Simulation summary

Formula & Symmetry & System & Method & Remark & Result & lab value \\
\hline
LiAu2BiCl6 & R-3 & - & DFT (r2SCAN) & - & mass density 5.576 g/cc; mean nearest-neighbour distance 2.507 Å; unit-cell edge length a 6.816 Å; cell parameter along the c axis 18.26 Å; ⟨dNN⟩ (Au site, 6-fold coordination) 3.102 Å & - \\
RbNaAuBi & Ama2, no. 40 & - & DFT (r2SCAN) & - & mass density 6.281 g/cc; mean nearest-neighbour distance 3.060 Å; unit-cell edge length a 6.748 Å; b 7.603 Å; cell parameter along the c axis 10.60 Å; ⟨dNN⟩ (Na site, 15-fold coordination) 3.927 Å & - \\
ordered In0.375Ga0.625P & P3m1, no. 156 & - & DFT (r2SCAN) & - & mass density 4.384 g/cc; mean nearest-neighbour distance 2.404 Å; unit-cell edge length a 3.960 Å; cell parameter along the c axis 26.24 Å; ⟨dNN⟩ (P site, 4-fold coordination) 2.439 Å & - \\
AgGa2AsTe2 & I-4m2, no. 119 & - & DFT (r2SCAN) & doubtful: two programs disagree under PBEsol & mass density 5.736 g/cc & - \\
SnZrS2Te2 & Cm, no. 8 & - & r2SCAN+D3(BJ) & - & mass density 5.195 g/cc; mean nearest-neighbour distance 2.660 Å; unit-cell edge length a 14.28 Å; b 3.794 Å; cell parameter along the c axis 6.849 Å; β (conventional cell) 114.2 ° & - \\
Ga6PN3Sb2 & Cm, no. 8 & - & DFT (r2SCAN) & - & mass density 5.369 g/cc; mean nearest-neighbour distance 2.092 Å; unit-cell edge length a 16.69 Å; b 3.405 Å; cell parameter along the c axis 8.045 Å; β (conventional cell) 96.20 ° & - \\
InGaPAs & Pmc21, no. 26 & - & DFT (r2SCAN) & - & mass density 4.992 g/cc; mean nearest-neighbour distance 2.435 Å; unit-cell edge length a 4.076 Å; b 7.079 Å; cell parameter along the c axis 6.697 Å; ⟨dNN⟩ (P site, 4-fold coordination) 2.458 Å & - \\
ZnNiSb2 & P-3m1, no. 164 & - & DFT (r2SCAN) & - & mass density 7.756 g/cc; mean nearest-neighbour distance 2.605 Å; unit-cell edge length a 4.222 Å; cell parameter along the c axis 5.099 Å; ⟨dNN⟩ (Zn site, 8-fold coordination) 2.777 Å & - \\
Fe2P-type Pt2Ge & P-62m & - & DFT (r2SCAN) & - & mass density 16.55 g/cc; mean nearest-neighbour distance 2.479 Å; unit-cell edge length a 6.720 Å; cell parameter along the c axis 3.563 Å; mean first-shell distance at the Pt site 2.885 Å & a = 6.68, c = 3.53 Å (Fe2P type) \\
Li3TaSe2Te2 & Cmm2 & - & hybrid DFT (HSE06) & - & mass density 3.783 g/cc; mean nearest-neighbour distance 2.528 Å; unit-cell edge length a 8.824 Å; b 9.461 Å; cell parameter along the c axis 6.467 Å; ⟨dNN⟩ (Ta site, 4-fold coordination) 2.503 Å & - \\
Ca4SnP & P4/mmm, no. 123 & - & DFT (r2SCAN) & - & mass density 2.781 g/cc; mean nearest-neighbour distance 3.071 Å; unit-cell edge length a 5.073 Å; cell parameter along the c axis 7.194 Å; ⟨dNN⟩ (Ca site, 10-fold coordination) 3.398 Å & - \\
CsRb2Ir3S6 & Cm, no. 8 & - & hybrid DFT (HSE06) & - & mass density 6.900 g/cc; mean nearest-neighbour distance 2.610 Å; unit-cell edge length a 6.429 Å; b 11.14 Å; cell parameter along the c axis 7.526 Å; β (conventional cell) 106.6 ° & - \\
YIn2AlN4 & Pm, no. 6 & - & hybrid DFT (HSE06) & - & mass density 5.717 g/cc; mean nearest-neighbour distance 2.038 Å; unit-cell edge length a 5.437 Å; b 3.480 Å; cell parameter along the c axis 6.164 Å; β (conventional cell) 90.55 ° & - \\
BaAl3 & Pmmm & - & DFT (PBEsol) & - & mass density 3.925 g/cc; mean nearest-neighbour distance 2.840 Å; unit-cell edge length a 3.120 Å; b 3.964 Å; cell parameter along the c axis 7.467 Å; mean first-shell distance at the Al site 3.154 Å & - \\
α-TiCr2 & - & biaxially strained by -1.5% in the (001) plane & DFT (r2SCAN) & - & mass density 6.441 g/cc; mean nearest-neighbour distance 2.516 Å; d_min(Cr–first shell) 2.376 Å; maximum first-shell bond length around chromium 2.414 Å; strain perpendicular to the (001) plane 1.636 % & - \\
MgScSi2 & P4/mmm, no. 123 & - & DFT (r2SCAN) & - & mass density 3.059 g/cc; mean nearest-neighbour distance 2.859 Å; unit-cell edge length a 4.173 Å; cell parameter along the c axis 3.910 Å; ⟨dNN⟩ (Si site, 12-fold coordination) 2.890 Å & - \\
CsNaSe & P-6m2, no. 187 & - & DFT (r2SCAN) & - & mass density 3.602 g/cc; mean nearest-neighbour distance 3.163 Å; unit-cell edge length a 4.885 Å; cell parameter along the c axis 5.239 Å; ⟨dNN⟩ (Se site, 3-fold coordination) 2.820 Å & - \\
L12 Pt3Cu & - & - & DFT (r2SCAN) & - & mass density 18.68 g/cc; mean nearest-neighbour distance 2.732 Å; unit-cell edge length a 3.864 Å; closest interatomic contact involving platinum 2.732 Å & - \\
Sn6CSi3 & R3m, no. 160 & - & DFT (PBEsol) & - & mass density 5.443 g/cc; mean nearest-neighbour distance 2.501 Å; unit-cell edge length a 3.751 Å; cell parameter along the c axis 60.71 Å; ⟨dNN⟩ (C site, 4-fold coordination) 2.183 Å & - \\
CsPbCl3 & Cmcm, no. 63 & - & hybrid DFT (HSE06) & - & mass density 4.218 g/cc; mean nearest-neighbour distance 3.023 Å; unit-cell edge length a 4.367 Å; b 14.73 Å; cell parameter along the c axis 10.93 Å; mean nearest-neighbour (NN) distance of chlorine for a coordination number of 2 2.919 Å & CsPbCl3 (cubic perovskite, Pm-3m): density = 4.168 g/cm³ (323 K, X-ray density) \\
In2Al3N4Sb & R3m, no. 160 & - & DFT (r2SCAN) & - & mass density 5.109 g/cc; mean nearest-neighbour distance 2.044 Å; unit-cell edge length a 3.268 Å; cell parameter along the c axis 51.49 Å; ⟨dNN⟩ (N site, 4-fold coordination) 2.027 Å & - \\
GaAl2P2Sb & Imm2 & - & DFT (r2SCAN) & - & mass density 3.684 g/cc; mean nearest-neighbour distance 2.435 Å; unit-cell edge length a 4.032 Å; b 4.033 Å; cell parameter along the c axis 17.04 Å; ⟨dNN⟩ (Sb site, 4-fold coordination) 2.596 Å & - \\
Mg2CoZn2Ag & C2/m & - & DFT (r2SCAN) & - & mass density 6.129 g/cc; mean nearest-neighbour distance 2.628 Å; unit-cell edge length a 8.642 Å; b 4.981 Å; cell parameter along the c axis 5.330 Å; β (conventional cell) 125.2 ° & - \\
RbSrSb & P4/nmm, no. 129 & - & hybrid DFT (HSE06) & - & mass density 3.534 g/cc; mean nearest-neighbour distance 3.437 Å; unit-cell edge length a 5.674 Å; cell parameter along the c axis 8.607 Å; ⟨dNN⟩ (Sb site, 5-fold coordination) 3.391 Å & - \\
ordered ZnSe0.6Te0.4 & Imm2, no. 44 & - & DFT (r2SCAN) & - & mass density 5.447 g/cc; mean nearest-neighbour distance 2.494 Å; unit-cell edge length a 4.140 Å; b 20.68 Å; cell parameter along the c axis 5.833 Å; ⟨dNN⟩ (Zn site, 4-fold coordination) 2.534 Å & - \\
SiS2 & P42/mnm, no. 136 & - & DFT (r2SCAN) & - & mass density 2.874 g/cc; mean nearest-neighbour distance 2.222 Å; unit-cell edge length a 5.686 Å; cell parameter along the c axis 3.295 Å; ⟨dNN⟩ (S site, 3-fold coordination) 2.325 Å & SiS2 (Ibam): density = 2 g/cm³ \\
NbV3Ni2 & Fmm2, no. 42 & - & DFT (r2SCAN) & - & mass density 7.527 g/cc; mean nearest-neighbour distance 2.442 Å; unit-cell edge length a 4.667 Å; b 8.368 Å; cell parameter along the c axis 8.205 Å; ⟨dNN⟩ (V site, 15-fold coordination) 2.838 Å & - \\
Mo3Cu2Al3 & P3m1, no. 156 & - & DFT (r2SCAN) & - & mass density 6.714 g/cc; mean nearest-neighbour distance 2.520 Å; unit-cell edge length a 4.267 Å; cell parameter along the c axis 7.778 Å; mean first-shell distance at the Mo site 2.820 Å & - \\
CoTaO3 & R-3, no. 148 & - & DFT (r2SCAN) & - & mass density 8.627 g/cc; mean nearest-neighbour distance 2.005 Å; unit-cell edge length a 5.316 Å; cell parameter along the c axis 13.59 Å; ⟨dNN⟩ (Ta site, 6-fold coordination) 2.024 Å & - \\
MoPt2-type CrNi2 & Immm & - & DFT (r2SCAN) & - & mass density 8.881 g/cc; mean nearest-neighbour distance 2.439 Å; unit-cell edge length a 2.442 Å; b 3.542 Å; cell parameter along the c axis 7.324 Å; ⟨dNN⟩ (Cr site, 12-fold coordination) 2.462 Å & a = 2.508 Å (polycrystal, synchrotron XRD, on the paper's own axes) \\
TiPd5P & P4/mmm, no. 123 & - & DFT (r2SCAN) & - & mass density 9.710 g/cc; mean nearest-neighbour distance 2.529 Å; unit-cell edge length a 3.921 Å; cell parameter along the c axis 6.794 Å; mean first-shell distance at the Pd site 2.636 Å & - \\
Ba6HfO8 & Fm-3m, no. 225 & - & DFT (r2SCAN) & - & mass density 6.041 g/cc; mean nearest-neighbour distance 2.430 Å; unit-cell edge length a 10.75 Å; ⟨dNN⟩ (Hf site, 6-fold coordination) 2.136 Å & - \\